{"formula": "CdF2 (cadmium fluoride)", "case": "isolated sheet, two layers, turned 180°, F over Cd", "xc": "PBE+D3(BJ)", "binding energy per unit area between the two layers [J m⁻²]": 0.295}
{"formula": "CoNiGeSi", "sg": "Pm", "case": "2 + 2 superlattice", "xc": "MACE-MPA-0 (machine-learned potential)", "shear modulus (VRH average) [GPa]": 70.89, "isotropic Young's modulus in the Voigt–Reuss–Hill (VRH) scheme [GPa]": 185.0}
{"formula": "copper rhodium nitride Cu3RhN", "sg": "Pm-3m", "xc": "BLYP", "remark": "doubtful", "density of states within about 0.4 eV of the Fermi energy [states/eV per atom]": 0.706, "degree of spin polarisation around E_F [%]": -17.39}
{"formula": "KTaO3 (KTO)", "sg": "Pm-3m", "xc": "DFT-PBEsol", "E_form [eV/atom]": -2.76, "measured": "formation enthalpy -1408 kJ/mol (perovskite, powder, calorimetry)"}
{"formula": "A15 Mo3Ir", "xc": "PET-MAD-S 1.6 (machine-learned potential)", "E_form [eV/atom]": -0.09}
{"formula": "SnGeSi4", "sg": "Pmma", "case": "2 + 2 superlattice", "xc": "PET-OMat-S (machine-learned potential)", "bulk elastic modulus [GPa]": 70}
{"formula": "GaAs", "sg": "R-3m", "xc": "PET-OMAD-S (machine-learned potential)", "atomic volume [Å3/atom]": 23.0, "measured": "GaAs (F-43m): volume 22.59 Å³/atom (diffraction)"}
{"formula": "WS2 (tungsten disulfide)", "case": "isolated sheet, two layers, parallel, S over S", "xc": "revPBE", "E_vac − E_VBM [eV]": 5.41}
{"formula": "hcp Al", "sg": "P63/mmc", "xc": "DFT-PBEsol", "density ρ [g cm⁻³]": 2.748, "⟨d_NN⟩ [Å]": 2.825, "a [Å]": 2.825, "unit cell dimension c [Å]": 4.721, "average distance d_avg from Al to the 12 nearest atoms [Å]": 2.847, "measured": "Al (phase not stated): density 2.7 g/cm³ (293 K, cubic)"}
{"formula": "Si (silicon)", "xc": "DFT (r2SCAN)", "calculated band-gap energy [eV]": 0.78, "measured": "band gap 1.1 eV (diamond structure, 0 K)"}
{"formula": "ZrNbSi2", "sg": "Immm", "xc": "DFT-PBE", "atomic volume [Å3/atom]": 17.0}
{"formula": "CdHgSTe", "sg": "R3m", "xc": "PET-MAD-S 1.6 (machine-learned potential)", "atomic volume [Å3/atom]": 30.3}